GGA-PBEsol predicts that scheelite SrWO4 (space group I41/a) (+1.2% uniaxial strain along [001]) (remark: without LO-TO splitting) has an ω<sub>max</sub>(Γ) of 912 cm⁻¹. When unstrained SrWO4 (I41/a) is measured, the highest zone-centre phonon is 921 cm⁻¹ (room-temperature Raman scattering). r²SCAN predicts that bismuth phosphate (space group I4<sub>1</sub>/amd) has an atomic volume of 13.1 Å3/atom. As measured, BiPO4 (P21/m) has a volume of 13.44 Å³/atom (diffraction). GGA-PBE predicts that Co<sub>3</sub>PdSi<sub>4</sub> (space group R3) (uniaxial strain ∥ [0001]: +1.5%) has a DOS within ~0.2 eV of E<sub>F</sub> of 0.442 states/eV per atom, a total energy per atom referenced to zero strain of 1.866 meV atom⁻¹ and a longitudinal stress in uniaxial tension (+) or compression (−) of 3.398 GPa. optB86b-vdW gives WMoS<sub>2</sub>Se<sub>2</sub> (space group P-6m2) (+2.4% isotropic strain within the (0001) plane) an atomic volume of 19.9 Å3/atom. revPBE predicts that Ba2NiWO6 (space group Fm-3m) has a net spin moment of 0.20 μB/atom. PET-OMAD-S+D3(BJ) (machine-learned potential) predicts that Ga<sub>5</sub>Al<sub>3</sub>Se<sub>8</sub> (space group P3m1) has a shear modulus (VRH average) of 22.60 GPa, an E<sub>Hill</sub> of 56.72 GPa, a stiffness matrix element C11 of 98.10 GPa, a stiffness matrix element C12 of 28.88 GPa, a stiffness matrix element C13 of 14.32 GPa and a stiffness matrix element C33 of 54.70 GPa. MACE-MPA-0 (machine-learned potential) gives Co<sub>2</sub>Pd<sub>2</sub>SiGe (space group P-6m2) (at a pressure of 4 GPa) an atomic volume of 12.6 Å3/atom. PBE+D3(BJ) predicts that PdTeSe (space group P3m1) (+1.5% biaxial strain in the (0001) plane) has a calculated band gap of 0.00 eV. r²SCAN gives scandium nitride (space group P6<sub>3</sub>/mmc) an atomic volume of 13.5 Å3/atom. Experiment gives ScN (Fm-3m) a volume of 10.94 Å³/atom (diffraction). MACE-MPA-0 (machine-learned potential) predicts that InB<sub>3</sub>O<sub>6</sub> (space group C2) (remark: without LO-TO splitting) has an ω<sub>max</sub>(Γ) of 1423 cm⁻¹. PBE+D3(BJ) predicts that CdSnO<sub>2</sub> (space group P4mm) (at a pressure of 3 GPa) has a theoretical density of 6.962 g/cm3 and a volume change of -8.151 %. GGA-PBEsol gives AuAg<sub>3</sub>In (space group R3m) (-1.5% isotropic strain within the (0001) plane) (remark: doubtful) a DOS within ~0.2 eV of E<sub>F</sub> of 0.322 states/eV per atom and a total energy per atom referenced to zero strain of 3.279 meV atom⁻¹.